DFT results

Within HSE06, cubic ZnTe(110) surface (4.4 Å film) is found to have a valence band maximum below the vacuum level of 5.94 eV. Measurements on it find an ionisation energy of 5.76 eV ((110) face).

Within r²SCAN, the (110) surface of LiGaO2 [P4/mmm] (8.5 Å film) is found to have a valence band maximum below the vacuum level of 6.02 eV.

Within r2SCAN+rVV10, a free-standing 2D crystal of beta-GaS [P6₃/mmc, #194] (2 layers) is found to have a valence band maximum below the vacuum level of 6.25 eV. Measurements on GaS (P63/mmc) find an ionisation energy of 6.5 eV (ultraviolet photoemission in ultrahigh vacuum).

A film with its surfaces parallel to the (111) planes of Mg₂Ge (about 11 Å thick) was studied in rSCAN, where its valence band maximum below the vacuum level equals 3.46 eV.

A sheet of BiSb3Se3Te3 [Cm] (1 layer) was studied in vdW-DF (remark: doubtful), where its valence band maximum below the vacuum level equals 5.58 eV.

The (010) surface of CdZnO2 [Pmc21] (18.0 Å film) was studied in PBEsol, where its valence band maximum below the vacuum level equals 5.60 eV.

ordered Hg₀.₅Zn₀.₅S(112̄0) surface [P3m1, #156] (5.9 Å film) was studied in HSE06@PBE, where its valence band maximum below the vacuum level equals 6.65 eV.

Sr₂PdO₃(010) surface [Immm, #71] (6.0 Å film) was studied in HSE06, where its valence band maximum below the vacuum level equals 3.95 eV.

Within LDA, a free-standing 2D crystal of ordered SnSe₀.₅Te₀.₅ [P2₁/m, #11] (1 layer) is found to have a valence band maximum below the vacuum level of 4.55 eV.

Within r²SCAN, the (100) surface of In3As2Sb [I-4m2] (6.6 Å film) is found to have a valence band maximum below the vacuum level of 4.89 eV.

Within revPBE, HInO₂(100) surface [Pmn2₁, #31] (8.2 Å film) is found to have a valence band maximum below the vacuum level of 5.97 eV.

A free-standing 2D crystal of AgBiPCl (under +1% of biaxial strain in its plane) was studied in HSE06 (remark: doubtful), where its valence band maximum below the vacuum level equals 4.26 eV.